Simulation summary

formula  space group  case  experimental value  functional  remark  result
Cd1 Mg3 O8 Sn2  Imm2  neutral antisite Cd on the Sn sublattice (Cd_Sn), cell size N_atoms = 28  -  DFT (PBEsol)  doubtful: the moment doesn't fit the electron count, so bands are partly filled on this k-mesh  total spin magnetic moment of the cell 1.516 Bohr magnetons; highest spin magnetic moment among all atomic sites 0.223 Bohr magnetons
Br2 Cl4 Pd1 Tl2  I4/mmm  Al substitutional on Tl (Al_Tl), sublattice concentration 1/8  -  DFT (PBEsol)  -  ⟨d⟩ from the doped site to its 12 NNs 3.322 Å; lattice volume change on a per-atom basis 8.785 %
α-silicon nitride  -  -  formation enthalpy -828.7 kJ/mol (powder, 298.15 K, fluorine combustion calorimetry)  TM  doubtful: it includes the strain energy of another functional's geometry  E_f -1.2 eV atom⁻¹
Mg3 Ru1 Sc4 (110)  P4/mmm  6.8 Å slab  -  DFT (PBEsol)  -  E_vac − E_F 3.6 eV